Computed values

AuGaIn2Sb4 (R3m) by PET-OMat-S (machine-learned potential) -> second-order elastic constant C44 8.96 GPa, Poisson's ratio (Hill) 0.372, longitudinal wave speed c_L in a polycrystal 3.036 km/s, transverse sound velocity v_t of the polycrystalline aggregate 1.372 km/s, elastic Debye temperature θ_D 143.4 K
BaCaO6Ti2 (Imm2) by TASK -> computed E_g 3.3 eV
Ruddlesden–Popper KLaO4Ti, 7.5 GPa by DFT-LDA -> volume 13 Å³/atom; vs measured: KLaO4Ti (P4/nmm) at ambient pressure: volume 14.20 Å³/atom (298 K, diffraction)
fluorite O2Si, 8 GPa by PET-MAD-S 1.6+D3(BJ) (machine-learned potential) -> enthalpy difference with respect to the Pa-3 structure 838.2 meV per atom
F5MnPdRb (Imma) by PBE+U -> lattice parameter along the a axis 6.521 Å, length of lattice vector b 7.710 Å, lattice parameter c 10.86 Å
LaCuOS (P4/nmm) by PBE+U -> reciprocal of the direction-averaged inverse hole effective mass 0.689 mₑ
Ba2O6SnZr (Fm-3m), lattice fixed to that of Ba2TiSnO6 by DFT (PBEsol) -> ε(0) 22
Li2MnV3O8 (R3m), at 4 GPa by DFT (PBE) -> magnetization M 0.6 μB/atom
ordered W0.5Mo0.5Te2 (P-6m2) by r2SCAN+rVV10 -> volume 26 Å³/atom
Hf3Zr3N4O6 (Cm), +1% uniaxial strain along [010] by r2SCAN meta-GGA -> ΔE vs. the undeformed cell 0.974 meV per atom, uniaxial stress (+ tensile, − compressive) 2.360 GPa
Au3PdSn (P3m1), (0001) in-plane biaxial strain of -0.75% by r2SCAN meta-GGA -> volume 20 Å³/atom
C2N4Nb3Ta3 (Cm), 2.5 GPa by DFT (PBE) -> N(E) within ~0.4 eV of E_F 0.333 states/eV per atom
NbW2 (I4/mmm), +0.8% biaxial strain in the (001) plane by DFT (PBEsol) -> N(E) within ~0.2 eV of E_F 0.420 states/eV per atom
ErCo4As12 (Im-3) by DFT (PBE) -> lattice parameter along the a axis 8.369 Å
tausonite (O3SrTi), (001) in-plane biaxial strain of +0.75% by DFT (PBEsol) -> lowest zone-center optical phonon frequency (negative if imaginary) -122.1 cm⁻¹, mean high-frequency relative permittivity 6.377, long-wavelength refractive index n_∞ averaged over polarisation directions 2.525, linear birefringence (e-ray index minus o-ray index) 0.013; vs measured: unstrained O3SrTi (Pm-3m): refractive index 2.417 (at 580 nm); unstrained O3SrTi (perovskite, Pm-3m): electronic permittivity 5.2; unstrained O3SrTi (phase not stated): size of the birefringence 0.001 (single crystal, 99% 18O-substituted, ferroelectric, approximate low-temperature maximum, zero field, rotating analyzer)
FeAl (Pm-3m), +1% biaxial strain in the (110) plane by MACE-MPA-0 (machine-learned potential) -> ΔE vs. the undeformed cell 2.254 meV per atom, average in-plane stress (tensile positive) 2.980 GPa